Calculations on the (110) tetragonal CdBeSe₂ surface (space group I4̄2d, no. 122) (film thickness 6.0 Å) with HSE06 yield a calculated E_g of 3.18 eV.
Calculations on orthorhombic Pd₆Ti₂HfMg₃ (space group Cmmm, no. 65) with optB86b-vdW yield a calculated E_g of 0.00 eV.
With HSE03, we obtain for tetragonal Ir₂ZrCa (space group P4/mmm, no. 123) a calculated E_g of 0.00 eV.
Calculations on the (112̄0) hexagonal CuAuZr surface (space group P6̄m2, no. 187) (film thickness 8.9 Å) with HISS yield a calculated E_g of 0.00 eV.
Calculations on tetragonal yttrium orthoniobate with HSE06 yield a calculated E_g of 5.58 eV. When YNbO4 (C2/c) is measured, the optical gap is 4.3 eV (luminescence excitation spectrum).
Calculations on a (111) film of YbTl3 (about 8 Å thick, with In for the outermost Tl) with HSE06 (remark: 4f levels left out) yield a calculated E_g of 0.00 eV.
Calculations on the (010) monoclinic ZrMg₂O₄ surface (space group C2/m, no. 12) (film thickness 5.0 Å) with MVS yield a calculated E_g of 1.25 eV.
With HSE06+D3, we obtain for La2PbI2 (space group R-3m) a calculated E_g of 0.60 eV.
With HSE06, we obtain for a (112̄0) slab of rhombohedral SrZnO₂ (strontium zincate) (space group R3̄m, no. 166) (film thickness 7.6 Å) a calculated E_g of 3.69 eV. When SrZnO2 (Pnma) is measured, the band gap is 3.95 eV (nanostructure, optical absorption edge).
With rev-vdW-DF2, we obtain for hexagonal GaPt₂Mg (space group P6₃/mmc, no. 194) a calculated E_g of 0.00 eV.
With PBEsol, we obtain for the (010) surface of AgCuO2 (space group P21/c) (9.8 Å film) a calculated E_g of 0.00 eV.
Calculations on the (11-20) surface of TaNbC2 (space group R3m) (7.7 Å film) with HSE12s+SOC yield a calculated E_g of 0.00 eV.
With OFR2, we obtain for UPt2Sn (space group P63/mmc) a calculated E_g of 0.00 eV. When UPt2Sn (P63/mmc) is measured, the band gap is 0 eV (ZrPt2Al type, a metal, no gap).
Calculations on the (11-20) surface of TiVInC (space group P63mc) (6.1 Å film) with HSE06 yield a calculated E_g of 0.00 eV.
Calculations on the (112̄0) rhombohedral MoTi₃C₄ surface (space group R3̄m, no. 166) (film thickness 7.6 Å) with HSEsol yield a calculated E_g of 0.00 eV.
With HSE06, we obtain for tetragonal CuThPO (space group P4/nmm, no. 129) a calculated E_g of 0.00 eV.
Calculations on the (110) surface of La5PSe4 (space group I4/mmm) (9.0 Å film) with HISS yield a calculated E_g of 0.00 eV.
With PBEsol, we obtain for triclinic Cu₃Na₃P₂Se₈ (space group P1, no. 1) a calculated E_g of 0.85 eV.
With PBEsol, we obtain for monoclinic GaAlS₂Se (space group Cc, no. 9) a calculated E_g of 2.39 eV.
With PBEsol+DMFT, we obtain for tetragonal Ru₂HoSi₂ (space group I4/mmm, no. 139) (remark: 4f levels left out) a calculated E_g of 0.00 eV.
With PBEsol, we obtain for the (112̄0) rhombohedral VBaF₆ surface (space group R3̄m, no. 166) (film thickness 7.4 Å) (remark: doubtful: the gap is so narrow that the bands may be crossed or inverted) a calculated E_g of 0.05 eV.
With optB88-vdW, we obtain for CaCu2Pd2Zn2 (space group Imm2) a calculated E_g of 0.00 eV.
With HSE06, we obtain for orthorhombic Li₂ZnGeO₄ (lithium zinc orthogermanate) (space group Pmn2₁, no. 31) a calculated E_g of 5.03 eV.
Calculations on Y4HfC5 (space group I4/m) with PBEsol yield a calculated E_g of 0.00 eV.
Calculations on the (112̄0) rhombohedral Hg₄CdSe₂Te₃ surface (space group R3m, no. 160) (film thickness 9.0 Å) with HSE12s (remark: doubtful: the cells may differ in a second way, such as a distortion that only some of them made, so their differences needn't come from the stated change) yield a calculated E_g of 1.45 eV.
With HSE06, we obtain for tetragonal AlRhRuNb (space group P4mm, no. 99) a calculated E_g of 0.00 eV.
With PBEsol, we obtain for the (110) tetragonal Ru₃NbGe₂ surface (space group P4/mmm, no. 123) (film thickness 6.3 Å) a calculated E_g of 0.00 eV.
Calculations on the (112̄0) trigonal Ga₂BP₃ surface (space group P3m1, no. 156) (film thickness 5.4 Å) with HSE06 yield a calculated E_g of 0.52 eV.
With LDA, we obtain for monoclinic ZnAg₂CaF₈ (space group C2/m, no. 12) a calculated E_g of 0.00 eV.
Calculations on orthorhombic AuRh₂La₂ (space group Cmmm, no. 65) with HSE06 yield a calculated E_g of 0.00 eV.
With r²SCAN+D3(BJ), we obtain for monoclinic SnHf₃S₈ (space group P2/m, no. 10) a calculated E_g of 0.87 eV.
With HSE06, we obtain for Y2ScGaC2O2 (space group P2/m) a calculated E_g of 1.17 eV.